compound; space group; system; functional; remark; result; measured
Li2TaNbO6; R-3, No. 148; +0.75% strain applied along the [1-100] axis; DFT (PBE); doubtful; hole conductivity effective mass (directional harmonic mean) 1.861 mₑ; -
W2MoTaS8; P3m1; -; optB88-vdW; doubtful; density of states within about 0.4 eV of the Fermi energy 0.176 states/eV per atom; -
CrAl2F9; P-3m1; -; PBE+U; -; average volume per atom 12.9 Å3/atom; -
CdBe4S4Te; R3m, No. 160; -; MACE-MPA-0 (machine-learned potential); -; average volume per atom 18.3 Å3/atom; -
MoSSe; -; two-dimensional crystal; DFT-LDA; doubtful; electron affinity 3.79 eV; -
Ni2SeO; P4/mmm, No. 123; -; DFT (PBE); -; "density of states within about 0.2 eV of the Fermi energy 0.823 states/eV per atom; average v_F 4.431 10⁵ m/s; DOS spin polarization near E_F -17.01 %; largest local spin magnetic moment μ_spin 0.814 μB"; -
TaNbN2; P4/mmm, No. 123; -; DFT (PBE); doubtful; density of states within about 0.2 eV of the Fermi energy 0.480 states/eV per atom; -
CuO; P42/mmc; -; vdW-DF-cx; -; average volume per atom 10.9 Å3/atom; CuO (C2/c): volume 10.13 Å³/atom (diffraction)
HfZrSi2O8; Amm2, No. 38; under an applied pressure of 1.5 GPa; PBE+D3(BJ); -; "d_max from O to its first coordination shell 2.560 Å; volumetric strain -3.070 %"; -
B5P3As2; R3m, No. 160; -3% strain applied along the [0001] axis; DFT-LDA; -; average volume per atom 11.8 Å3/atom; -
GeSi9; R3m, No. 160; -; DFT (PBEsol); doubtful: it includes the strain energy of another functional's geometry; heat of formation 0.01 eV/atom; -
InGaBi2; R-3m, No. 166; -; DFT (PBE); -; "density of states within about 0.2 eV of the Fermi energy 0.637 states/eV per atom; average v_F 9.038 10⁵ m/s"; -
KGeAsCl2; P-6m2, No. 187; -; DFT (PBE); -; average volume per atom 30.3 Å3/atom; -
InAlO3; R3c; +3% biaxial strain in the (0001) plane; PBE0@PBE; -; calculated minimum direct energy gap 4.155 eV; -
Ni2CN; P4/mmm, No. 123; with the lattice vectors of V2CN; DFT (PBE); -; net spin moment 0.00 μB per atom; -
Ca4GeN4; P2_1/c, No. 14; +1.5% isotropic strain within the (010) plane; r2SCAN meta-GGA; -; "d_max from N to its first coordination shell 1.953 Å; (010) out-of-plane strain -0.742 %"; -
Ga7P4As3; R3m, No. 160; -; PET-OMat-S (machine-learned potential); -; "G_H 43.63 GPa; Hill Young's modulus E_H 107.6 GPa; elastic tensor component C11 131.9 GPa; elastic tensor component C12 38.35 GPa; elastic tensor component C13 29.88 GPa; elastic tensor component C33 143.8 GPa"; -
MgCdZn2S4; P3m1, No. 156; +2% isotropic strain within the (0001) plane; DFT (PBEsol); -; "strain energy 5.983 meV per atom; average in-plane stress (σ_xx + σ_yy)/2 (tensile > 0) 2.198 GPa"; -
NaAlSSe; R3m, No. 160; -; DFT-LDA; -; calculated minimum direct energy gap 0.865 eV; -
Co2WTeO8; P2; -; SevenNet-l3i5 (machine-learned potential); -; average volume per atom 11.5 Å3/atom; -
beta-trigermanium tetranitride; P6_3/m, No. 176; -; DFT (PBEsol); doubtful: it includes the strain energy of another functional's geometry; heat of formation -0.19 eV/atom; Ge3N4 (phase not stated): formation enthalpy -15.7 kcal/mol (298 K)
La2FeAlO6; Fm-3m, No. 225; -; DFT (PBEsol); doubtful; largest local spin magnetic moment μ_spin 3.752 μB; -
ZnSnO3 (zinc tin trioxide); R-3, No. 148; with the lattice vectors of ZnGeO3; MACE-MPA-0 (machine-learned potential); -; K_0 296 GPa; -
WC-type molybdenum mononitride; P-6m2, No. 187; -; PET-OMAD-S (machine-learned potential); -; average volume per atom 9.9 Å3/atom; MoN (P63mc): volume 10.01 Å³/atom (diffraction)
Fe3Co2Mn; P4/mmm, No. 123; -3% isotropic strain within the (001) plane; DFT (PBE); -; calculated E_g 0.00 eV; -
TlI (thallium monoiodide); -; two-dimensional crystal, biaxial in-plane strain ε = +1%; DFT (PBE); -; "hole conductivity effective mass (directional harmonic mean) 0.372 mₑ; strain energy 0.980 meV per atom; mean in-plane stress (σ_xx + σ_yy)/2 (negative in compression) 0.247 N/m"; -
In3SbAs2; P3m1, No. 156; -; DFT (PBEsol); doubtful: the k-mesh, or the interpolation on it, may be too coarse; "polycrystalline P-wave velocity 3.724 km s⁻¹; polycrystalline transverse sound velocity 1.926 km s⁻¹; Debye temperature Θ_D from the average sound velocity 205.8 K"; -
xanthoconite (silver orthothioarsenite); -; -1% strain applied along the [001] axis; DFT-LDA; -; hole conductivity effective mass (directional harmonic mean) 0.856 mₑ; -
PdAs2 (palladium diarsenide); I4/mmm, No. 139; +2.4% (001) biaxial strain, out-of-plane dimension fixed; LDA (VWN); -; "density of states within about 0.2 eV of the Fermi energy 0.426 states/eV per atom; average v_F 7.665 10⁵ m/s"; -
MoP (molybdenum monophosphide); P-6m2, No. 187; -; DFT (PBEsol); -; "cell parameter a 3.208 Å; cell length c 3.174 Å; crystallographic density D_x 7.451 g/cc; average nearest-neighbour interatomic distance 2.439 Å; shortest center-to-vertex distance in the Mo coordination polyhedron 2.439 Å; d_max from Mo to its first coordination shell 2.439 Å"; a = 3.226 Å (WC-type hexagonal, single crystal, 300 K, single-crystal X-ray diffraction), density 7.2 g/cm³ (X-ray)
Co2Ti2SiGe; P-6m2, No. 187; with the lattice vectors of Co2Ni2SiGe; DFT (PBEsol); -; "average nearest-neighbour interatomic distance 2.309 Å; mean Ti-site bond distance (CN = 11) 2.464 Å"; -
CoNi4Si10; R-3m, No. 166; -2% strain applied along the [0001] axis; DFT (PBE); -; strain averaged over the two transverse directions 0.504 %; -